First-principles data

tetragonal SnHfSi$_{2}$O$_{8}$ (I$\bar{4}$m2, no. 119)
functional: PET-OMat-S (machine-learned potential)
elastic constant C44: 91.38 GPa
Poisson's ratio (Hill average): 0.295
longitudinal speed of sound in a polycrystal: 7.319 km/s
transverse speed of sound in a polycrystal: 3.943 km/s
elastic Debye temperature: 589.1 K

MgIn2PbCl6 (R3)
functional: DFT-r2SCAN
elastic constant C44: -5.59 GPa

Hg3ZnSe2Te2 (R3m)
functional: DFT-PBEsol
elastic constant C44: 14.03 GPa
Poisson's ratio (Hill average): 0.352
longitudinal speed of sound in a polycrystal: 3.041 km/s
transverse speed of sound in a polycrystal: 1.455 km/s
elastic Debye temperature: 156.8 K

Ba4Sn3O10 (I4/mmm)
functional: MACE-MPA-0 (machine-learned potential)
elastic constant C44: 58.78 GPa
Poisson's ratio (Hill average): 0.261
longitudinal speed of sound in a polycrystal: 5.539 km/s
transverse speed of sound in a polycrystal: 3.149 km/s
elastic Debye temperature: 416.9 K

Li2GeN2 (I4/mmm)
functional: DFT-PBEsol
elastic constant C44: -0.69 GPa

trigonal palladium silver bromide (PdAg$_{2}$Br$_{6}$) (P$\bar{3}$1m, no. 162)
functional: WC
elastic constant C44: 10.33 GPa
Poisson's ratio (Hill average): 0.416
longitudinal speed of sound in a polycrystal: 3.347 km/s
transverse speed of sound in a polycrystal: 1.267 km/s
elastic Debye temperature: 146.4 K

tetragonal Au-Ag-In compound AuAg$_{2}$In (I4/mmm, no. 139)
functional: PET-OMAD-S (machine-learned potential)
elastic constant C44: 28.47 GPa
Poisson's ratio (Hill average): 0.381

hexagonal manganese disilicide (P6$_{4}$22, no. 181)
functional: PET-OMat-S (machine-learned potential)
elastic constant C44: 3.80 GPa
Poisson's ratio (Hill average): 0.417
longitudinal speed of sound in a polycrystal: 6.694 km/s
transverse speed of sound in a polycrystal: 2.526 km/s
elastic Debye temperature: 376.0 K

rhombohedral Mg$_{4}$S$_{2}$SeTe (R3m, no. 160)
functional: PET-MAD-S 1.6 (machine-learned potential)
elastic constant C44: 16.60 GPa
Poisson's ratio (Hill average): 0.326
longitudinal speed of sound in a polycrystal: 5.005 km/s
transverse speed of sound in a polycrystal: 2.542 km/s
elastic Debye temperature: 286.1 K

rhombohedral indium gallium arsenide (InGa$_{6}$As$_{7}$) (R3m, no. 160)
functional: PET-OMAD-S (machine-learned potential)
elastic constant C44: 29.54 GPa
Poisson's ratio (Hill average): 0.263
Vickers hardness (empirical estimate): 5.152 GPa
longitudinal speed of sound in a polycrystal: 4.459 km/s
transverse speed of sound in a polycrystal: 2.528 km/s
elastic Debye temperature: 292.2 K

MoP (P-6m2)
functional: PET-OMAD-S (machine-learned potential)
elastic constant C44: 161.2 GPa
Poisson's ratio (Hill average): 0.281
longitudinal speed of sound in a polycrystal: 7.002 km/s
transverse speed of sound in a polycrystal: 3.864 km/s
elastic Debye temperature: 531.0 K
expt.: Debye temperature 573 K (hexagonal WC-type, single crystal, calorimetric, specific heat)

tetragonal Ba-In-Au-Zn compound BaInAu$_{2}$Zn (I$\bar{4}$m2, no. 119)
functional: MACE-MPA-0 (machine-learned potential)
elastic constant C44: 23.17 GPa
Poisson's ratio (Hill average): 0.354
longitudinal speed of sound in a polycrystal: 2.719 km/s
transverse speed of sound in a polycrystal: 1.291 km/s
elastic Debye temperature: 147.3 K

rhombohedral In$_{5}$P$_{2}$As$_{2}$Sb (R3m, no. 160)
functional: DFT-PBEsol
elastic constant C44: 22.78 GPa
Poisson's ratio (Hill average): 0.303
Vickers hardness (empirical estimate): 3.820 GPa
longitudinal speed of sound in a polycrystal: 4.094 km/s
transverse speed of sound in a polycrystal: 2.178 km/s
elastic Debye temperature: 237.9 K

rhombohedral In$_{3}$AlP$_{3}$Bi (R3m, no. 160)
functional: PET-OMAD-S (machine-learned potential)
elastic constant C44: 21.45 GPa
Poisson's ratio (Hill average): 0.314
longitudinal speed of sound in a polycrystal: 4.125 km/s
transverse speed of sound in a polycrystal: 2.150 km/s
elastic Debye temperature: 239.7 K

hexagonal silver gold iodide (AgAuI$_{2}$) (P6$_{3}$/mmc, no. 194)
functional: PET-OMAD-S (machine-learned potential)
elastic constant C44: 1.20 GPa
Poisson's ratio (Hill average): 0.421

Cd3Zn2S4Te (R3m)
functional: Stillinger-Weber (force field)
elastic constant C44: 31.99 GPa
Poisson's ratio (Hill average): 0.286
longitudinal speed of sound in a polycrystal: 5.078 km/s
transverse speed of sound in a polycrystal: 2.780 km/s
elastic Debye temperature: 318.0 K